Formula, Symmetry, Functional, Computed band gap [eV], experiment
LaBi2O4Cl, P4/mmm, DFT-HSE06, 2.2, "LaBi2O4Cl (P21/c): band gap 2.79 eV (powder, optical absorption edge)"